We ran PBEsol on Cs<sub>5</sub>CuO<sub>2</sub>Te (P4/mmm) (at 1.5 GPa) and found that its wavenumber of the lowest-lying optical phonon at the Brillouin zone centre (negative if imaginary) is 30.38 1/cm.
When CaMg<sub>5</sub>As<sub>4</sub> (P-3m1) is calculated with PBEsol, the elastic stiffness constant C<sub>13</sub> is 28.34 GPa, the elastic stiffness constant C<sub>33</sub> is 90.71 GPa, the elastic stiffness constant C<sub>44</sub> is 32.51 GPa, the isotropic Poisson ratio (VRH) is 0.263, the polycrystalline longitudinal elastic wave velocity v<sub>l</sub> is 5.235 km s⁻¹ and the transverse sound velocity v<sub>t</sub> of the polycrystalline aggregate is 2.970 km s⁻¹.
We ran rSCAN on rock-salt BP (remark: doubtful: it includes the strain energy of another functional's geometry) and found that its total energy per atom referenced to the zinc-blende (B3) structure is 1195 meV atom⁻¹.
When InAl<sub>2</sub>NP<sub>2</sub> (P3m1) (at 8 GPa) is calculated with r2SCAN, the lattice parameter a is 3.669 Å, the cell parameter along the c axis is 8.946 Å, the crystallographic density D<sub>x</sub> is 3.897 g/cm^3, the mean nearest-neighbor separation is 2.123 Å, the shortest bond length from P to its first coordination sphere is 2.276 Å and the maximum distance from P to its first-shell neighbors is 2.477 Å.
When SnSiO4 (Cmmm) (-1% uniaxial strain along [001]) is calculated with PET-OMat-S (machine-learned potential), the V/N is 10.2 Å³ per atom.
When HfGeN<sub>2</sub>O (I4mm) is calculated with PBEsol, the wavenumber of the lowest-lying optical phonon at the Brillouin zone centre (negative if imaginary) is 143.4 1/cm.
We ran PBEsol on Sc<sub>2</sub>ZnAl (Fm-3m) and found that its calculated VBM–CBM gap is 0.00 eV.
We ran PET-OMat-S (machine-learned potential) on LiAgGa<sub>2</sub>Te<sub>4</sub> (I-4) (+3.6% uniaxial strain along [110], other dimensions held) and found that its wavenumber of the lowest-lying optical phonon at the Brillouin zone centre (negative if imaginary) is 36.76 1/cm.
We ran HSE06 on SrPdO3 (C2/m) and found that its calculated lowest direct bandgap is 3.432 eV.
We ran LDA on LaAlGa<sub>2</sub> (P-3m1) and found that its V/N is 22.2 Å³ per atom.
When Al4NP3 (Amm2) is calculated with PET-OMat-S+D3(BJ) (machine-learned potential), the incompressibility is 97 GPa.
We ran r2SCAN+D3(BJ) on As5P3 (P3m1) (+3% uniaxial strain along [11-20]) and found that its wavenumber of the lowest-lying optical phonon at the Brillouin zone centre (negative if imaginary) is 82.91 1/cm.
When ordered Sn<sub>0.25</sub>Ge<sub>0.75</sub>Se<sub>2</sub> (C2) is calculated with PBEsol, the electron effective mass is 0.24 mₑ.
When Tl<sub>2</sub>SCl<sub>6</sub> (Fm-3m) (on the lattice of Cs2SCl6) is calculated with PBEsol, the mean nearest-neighbor separation is 2.606 Å and the average Tl-site bond length (12 nearest neighbors) is 3.598 Å.
When WMoVCrC2 (P4mm) is calculated with HSE06, the elastic stiffness constant C<sub>33</sub> is 551.8 GPa, the elastic stiffness constant C<sub>44</sub> is 155.9 GPa, the isotropic Poisson ratio (VRH) is 0.258, the polycrystalline longitudinal elastic wave velocity v<sub>l</sub> is 7.563 km s⁻¹, the transverse sound velocity v<sub>t</sub> of the polycrystalline aggregate is 4.322 km s⁻¹ and the Debye temperature from elastic constants is 646.2 K.
When ordered GeS<sub>0.5</sub>Se<sub>0.25</sub>Te<sub>0.25</sub> (Cm) (at 1 GPa) is calculated with PBEsol, the lattice parameter a is 6.934 Å, the b-axis length is 3.897 Å, the cell parameter along the c axis is 12.87 Å, the crystallographic density D<sub>x</sub> is 5.464 g/cm^3, the mean nearest-neighbor separation is 2.580 Å and the shortest bond length from S to its first coordination sphere is 2.499 Å.
When ZrMo2C (Cmmm) (on the lattice of ZrTa2C) is calculated with HSEsol, the density of states within about 0.2 eV of the Fermi energy is 0.686 states/eV per atom and the ⟨v<sub>F</sub>⟩ is 3.579 10⁵ m/s.
We ran r2SCAN on CuGe2Sb3 (Imm2) and found that its density of states within about 0.2 eV of the Fermi energy is 0.130 states/eV per atom.
When Li<sub>7</sub>TaO<sub>6</sub> (R3) (+1.2% uniaxial strain along [0001]) is calculated with AM05, the total energy per atom referenced to zero strain is 0.520 meV atom⁻¹ and the axial stress under uniaxial loading (tensile positive) is 1.665 GPa.
Measurements on unstrained CaIn2O4 (orthorhombic, Pnma) find a band gap of 3.88 eV (powder, diffuse reflectance). We ran mTASK on CaIn<sub>2</sub>O<sub>4</sub> (Cmcm) (+1% biaxial strain in the (100) plane) and found that its calculated VBM–CBM gap is 3.22 eV.
When NiTe2 (P-3m1) is measured, the volume is 22.94 Å³/atom (diffraction). When NiTe<sub>2</sub> (Pnnm) is calculated with optB86b-vdW, the V/N is 22.6 Å³ per atom.
When ordered Hf<sub>1.5</sub>Zr<sub>0.5</sub>ZnN (Cm) is calculated with PET-OMat-S (machine-learned potential), the transverse sound velocity v<sub>t</sub> of the polycrystalline aggregate is 2.756 km s⁻¹ and the Debye temperature from elastic constants is 363.1 K.
When SrPtZn<sub>2</sub>Si (I4mm) is calculated with PBEsol, the formation energy per atom is -0.55 eV atom⁻¹.
We ran HSE06 on ordered In<sub>0.25</sub>Al<sub>0.75</sub>P (Pmm2) (on the lattice of InAl3As4) and found that its calculated lowest direct bandgap is 2.365 eV.